- Ca₂Ni₃CuGaSi (P3m1): MACE-MPA-0 (machine-learned potential) formation energy -0.4 eV per atom
- Bi₂AlSbTe₆ (Pm): r2SCAN+rVV10 volume 33 Å³ per atom
- V₅C₄N (R3̄m): PET-OMat-S (machine-learned potential) formation energy -0.6 eV per atom
- La2YScO6 (P21/c), +1.6% biaxial strain in the (001) plane, other dimensions held: PBEsol energy relative to the unstrained cell 7.806 meV/atom, mean in-plane stress, positive in tension 5.700 GPa
- α-cristobalite SiO₂: MVS mean electron effective mass 0.55 electron masses [measured: SiO2 (amorphous): electron mass = 0.5 m_e (film, tunnelling effective mass, thermally grown thin oxide, Fowler-Nordheim tunnelling)]
- Sn₄PbSi₃ (Amm2): r2SCAN calculated band gap 0.0 eV
- alpha-Hf: SCAN volume 22 Å³ per atom [measured: volume = 22.38 Å³/atom (diffraction)]
- Tl₈Al (I4/mmm): PET-OMat-S (machine-learned potential) (remark: without LO-TO splitting) highest zone-center phonon frequency 107 cm⁻¹
- AuPb (P63/mmc), on the lattice of AuSn: PBEsol elastic constant C13 99.59 GPa, elastic constant C33 182.1 GPa, elastic constant C44 42.29 GPa, Poisson's ratio (Hill average) 0.423
- RaSb₂O₆ (P3̄1m), ε_biax = -1.5% in the (0001) plane: HSE06 calculated smallest direct gap 5.035 eV, energy relative to the unstrained cell 6.458 meV/atom, mean in-plane stress, positive in tension -4.125 GPa
- Pb3CdS2Se2 (R3m): vdW-DF-cx hole mass (harmonic mean over directions) 0.256 m_e
- A15 Nb₃Ge (Pm3̄n), ε_biax = -1% in the (111) plane: r2SCAN lattice constant a 5.133 Å, density 8.630 g/cm³, mean distance to the nearest neighbour 2.642 Å [measured: unstrained Nb3Ge (β-W type, Pm-3n): density = 8.47 g/cm³ (X-ray density); unstrained Nb3Ge (β-W, Pm-3n): a = 5.174 Å (arc-melted, annealed)]
- MgHfTiO5 (Cmc21), +2.4% biaxial strain in the (001) plane, other dimensions held: optB88-vdW calculated band gap 3.1 eV
- Pt₂Ni₃ (I4/mmm): SevenNet-0 (machine-learned potential) volume 13 Å³ per atom
- Cd3ZnS2Te2 (R3m), -1% biaxial strain in the (0001) plane: HSE06 strain normal to the (0001) plane 0.734 %
- ilmenite-type ZnSnO3 (R-3), +2.25% shear strain between [11-20] and [0001]: HSE06 calculated smallest direct gap 3.361 eV, median energy of the optical transitions 10.54 eV [measured: unstrained ZnSnO3 (R-3): optical gap = 3.7 eV (at an unstated temperature, by optical absorption)]